DFT results

orthorhombic ScSn2 (space group Cmcm) / r2SCAN+D3(BJ) / atomic volume 23.1 Å³ per atom
c-BN, +0.5% isotropic strain within the (111) plane / r²SCAN / atomic volume 6.0 Å³ per atom [expt.: unstrained BN (F-43m): volume 5.91 Å³/atom (diffraction)]
trigonal In2AlP2As (space group P3m1), -1.5% isotropic strain within the (0001) plane / r²SCAN / atomic volume 24.2 Å³ per atom
hexagonal La2PtPdP2 (space group P-6m2), +1% isotropic strain within the (0001) plane / HSE06 / atomic volume 21.1 Å³ per atom
tetragonal ordered Cd0.25Hg0.5Zn0.25Te (space group P-4m2), -2% isotropic strain within the (110) plane / r2SCAN+rVV10+SOC / atomic volume 32.3 Å³ per atom
monoclinic Cs2Li2ThO4 (space group C2/m) / MACE-MPA-0 (machine-learned potential) / atomic volume 18.0 Å³ per atom
orthorhombic SrPtO3 (space group Cmcm) / PBEsol / atomic volume 12.3 Å³ per atom
normal spinel MgAl2O4, -3% uniaxial deformation along [111] / PET-OMat-S (machine-learned potential) / atomic volume 9.6 Å³ per atom [expt.: unstrained MgAl2O4 (Fd-3m): volume 9.45 Å³/atom (diffraction)]
orthorhombic Ag3PS4 (space group Pmn2_1) / r²SCAN / atomic volume 21.5 Å³ per atom [expt.: volume 21.32 Å³/atom (diffraction)]
orthorhombic Ca6Mg3Ag2Au (space group Cmmm) / PBEsol / atomic volume 26.8 Å³ per atom
trigonal ordered AlAs0.25P0.75 (space group P3m1) / r2SCAN+D3(BJ) / atomic volume 20.9 Å³ per atom
VPt3 (space group Pm-3m) / LDA / atomic volume 14.3 Å³ per atom [expt.: volume 14.49 Å³/atom (diffraction)]
tetragonal Hf4NiGe (space group I422) / SCAN / atomic volume 18.0 Å³ per atom
cubic HfNb3P4 (space group Pm-3m) / LDA / atomic volume 16.0 Å³ per atom
tetragonal Hf2IrAg (space group P4/mmm) / r²SCAN (remark: doubtful) / atomic volume 18.3 Å³ per atom
pyrite-type MgO2, +3% uniaxial deformation along [001] / r²SCAN / atomic volume 9.6 Å³ per atom
orthorhombic TiPdGeSi (space group Pmn2_1) / HSE12 / atomic volume 15.9 Å³ per atom
hexagonal BaAuGe (space group P-6m2) / PET-OMat-S (machine-learned potential) / atomic volume 28.8 Å³ per atom
rhombohedral ordered Mg0.5Cd0.5Se (space group R3m) / SOGGA / atomic volume 26.9 Å³ per atom
tetragonal Rh3In (space group I4/mmm) / r2SCAN+rVV10 / atomic volume 15.0 Å³ per atom
In2SeS (space group Cm) / r2SCAN+D3(BJ) / atomic volume 25.4 Å³ per atom
orthorhombic TiTaGe2 (space group Pmmm) / r2SCAN+SOC / atomic volume 16.3 Å³ per atom
trigonal Sn4TiS4Se6 (space group P3m1) / LDA / atomic volume 22.7 Å³ per atom
tetragonal La2Rh4CoNiB2 (space group I4/mmm) / PBEsol / atomic volume 14.4 Å³ per atom
tetragonal NaTiSe2 (space group I-4m2) / r²SCAN / atomic volume 24.6 Å³ per atom
hexagonal Sr3Si5 (space group P-62m) / HSE06 / atomic volume 25.3 Å³ per atom
tetragonal InAl2NP2 (space group I-4m2), -1.5% uniaxial deformation along [001] / r²SCAN / atomic volume 17.7 Å³ per atom
rhombohedral InB4NAs4 (space group R3m) / PBEsol+D3(BJ) / atomic volume 13.8 Å³ per atom
monoclinic In4N2PAs (space group Pm) / LDA / atomic volume 20.3 Å³ per atom
cubic Ba3PCl3 (space group Pm-3m) / PET-OMAD-S (machine-learned potential) / atomic volume 36.1 Å³ per atom
monoclinic Ir2Cu5 (space group C2/m) / PBEsol / atomic volume 12.3 Å³ per atom
trigonal ordered CdS0.875Se0.125 (space group P3m1) / r²SCAN / atomic volume 25.8 Å³ per atom